Calculated properties

* trigonal Sn₂PbSi in P3m1: PBE density of states within about 0.2 eV of the Fermi level 0.162 states/eV per atom, shear modulus (Hill average) 20.68 GPa, Young's modulus (Hill average) 52.45 GPa, elastic constant C11 66.14 GPa, elastic constant C12 26.85 GPa, elastic constant C13 18.27 GPa
* hcp Mg in P6₃/mmc: r2SCAN volume 22.4 Å³ per atom [expt.: volume 23.79 Å³/atom (diffraction)]
* monoclinic Ge₂FeVO₆ in C2/c: PBE+U lattice constant a 9.992 Å, lattice constant b 9.300 Å, lattice constant c 5.265 Å, β of the conventional cell 101.8 °
* MoS₂, two-dimensional structure: HSE06 theoretical band gap 2.39 eV